{"compound": "VAl2", "space_group": "Cmmm", "system": "on the lattice of TiAl2", "method": "hybrid DFT (HSE06)", "theoretical energy gap [eV]": 0.00}
{"compound": "NaAgN₂O₆", "space_group": "R-3", "method": "hybrid DFT (HSE06)", "theoretical energy gap [eV]": 3.97}
{"compound": "TaNi₃", "space_group": "Pm-3n", "method": "HISS", "theoretical energy gap [eV]": 0.00}
{"compound": "wolframite-type GaTaO₄", "system": "+1.2% (001) biaxial strain", "observed": "unstrained GaTaO4 (P2/c): band gap 4.61 eV (powder, diffuse reflectance)", "method": "GLLB-SC", "theoretical energy gap [eV]": 6.05}
{"compound": "TaMoSi₂P₂", "space_group": "P4mm", "method": "hybrid DFT (HSE06)", "theoretical energy gap [eV]": 0.00}
{"compound": "Zr4Ru", "space_group": "I4/m", "method": "WC", "theoretical energy gap [eV]": 0.00}
{"compound": "In3Ga2AsBi4", "space_group": "R3m", "method": "hybrid DFT (HSE06)", "theoretical energy gap [eV]": 0.00}
{"compound": "Fr₂CuAgO₄", "space_group": "Amm2", "method": "SCAN", "theoretical energy gap [eV]": 1.38}
{"compound": "W₇Cu", "space_group": "C2/m", "method": "r2SCAN+SOC", "theoretical energy gap [eV]": 0.00}
{"compound": "Al₂B₃N₅", "space_group": "I-4m2", "system": "+2% (100) biaxial strain", "method": "hybrid DFT (HSE06)", "theoretical energy gap [eV]": 3.64}
{"compound": "Zn₄TeSeCl₄", "space_group": "C2/m", "method": "r2SCAN+rVV10", "theoretical energy gap [eV]": 0.00}
{"compound": "TlTaF₆", "space_group": "R-3m", "method": "hybrid DFT (HSE06)", "theoretical energy gap [eV]": 6.23}
{"compound": "GeBi₂SeTe₃", "space_group": "R3m", "system": "+1.2% (11-20) biaxial strain", "method": "hybrid DFT (HSE06)", "theoretical energy gap [eV]": 0.29}
{"compound": "Zn2AgGa", "space_group": "P4/mmm", "method": "hybrid DFT (HSE06)", "theoretical energy gap [eV]": 0.00}
{"compound": "SbAsTe₃", "space_group": "Cm", "method": "rVV10", "theoretical energy gap [eV]": 0.23}
{"compound": "BaCu₂B₂", "space_group": "I4/mmm", "method": "MS2", "theoretical energy gap [eV]": 0.00}
{"compound": "Ba₂InO₄", "space_group": "I4/mmm", "method": "DFT (LDA)", "theoretical energy gap [eV]": 0.00}
{"compound": "Ge5C", "space_group": "P21", "system": "+4.5% uniaxial strain along [010]", "method": "DFT (r2SCAN)", "theoretical energy gap [eV]": 0.00}
{"compound": "Sr₂TaNO₃", "space_group": "Cmcm", "system": "-3.6% (010) biaxial strain", "method": "DFT (PBEsol)", "theoretical energy gap [eV]": 0.73}
{"compound": "LiCaCoH₆", "space_group": "F-43m", "system": "-2% (110) biaxial strain", "method": "DFT (LDA)", "theoretical energy gap [eV]": 1.82}
{"compound": "In4NSbPAs", "space_group": "Cm", "system": "-0.75% uniaxial strain along [010]", "method": "AM05", "theoretical energy gap [eV]": 0.00}
{"compound": "Sc₂MnAgC", "space_group": "P4/mmm", "system": "uniaxially strained by +1% along [001]", "method": "hybrid DFT (HSE06)", "theoretical energy gap [eV]": 0.00}
{"compound": "Sn₃S₂Se₂Te₂", "space_group": "P3m1", "method": "HISS", "theoretical energy gap [eV]": 0.00}
{"compound": "KCuCl₂", "space_group": "I-42d", "method": "DD-RSH-CAM", "theoretical energy gap [eV]": 5.30}
{"compound": "Sn7Ge6Pb2Si", "space_group": "Pm", "method": "DFT (r2SCAN)", "theoretical energy gap [eV]": 0.00}
{"compound": "ordered AlP₀.₄As₀.₆", "space_group": "I-4m2", "method": "WC", "theoretical energy gap [eV]": 1.33}
{"compound": "MoSnPb", "space_group": "Ima2", "method": "hybrid DFT (HSE06)", "theoretical energy gap [eV]": 0.00}
{"compound": "Mo₂Ir", "space_group": "I4/mmm", "method": "DFT (r2SCAN)", "theoretical energy gap [eV]": 0.00}
{"compound": "Pd₂NiGe₄", "space_group": "R-3m", "method": "HSE12s+SOC", "theoretical energy gap [eV]": 0.00}
{"compound": "ordered NbGa₀.₅Al₁.₅", "space_group": "R-3m", "method": "DFT (LDA)", "theoretical energy gap [eV]": 0.00}
{"compound": "Fe2NiZnN", "space_group": "P4/mmm", "method": "PBEsol+SOC", "theoretical energy gap [eV]": 0.00}
{"compound": "SbNSe", "space_group": "P21/c", "method": "PBEsol+D3(BJ)", "theoretical energy gap [eV]": 0.99}